According to PBEsol, GeO2 (#12) (+1% uniaxial strain along [001]) has a cell volume per atom of 21.5 Å³ per atom. When unstrained GeO2 (P42/mnm) is measured, the volume is 9.23 Å³/atom (diffraction).

According to HSE06, Cd3Hg2ZnTe6 (cadmium mercury zinc telluride) (#8) (+1.5% biaxial strain in the (001) plane) has a calculated minimum direct band gap of 0.844 eV.

According to PBEsol, GeC (P3m1) (on the lattice of SiC) has a mean density of states in a window of roughly ±0.2 eV centred on EF of 0.252 states/eV per atom.

According to r2SCAN, La4GeP2Se (#10) has a mean density of states in a window of roughly ±0.4 eV centred on EF of 0.278 states/eV per atom.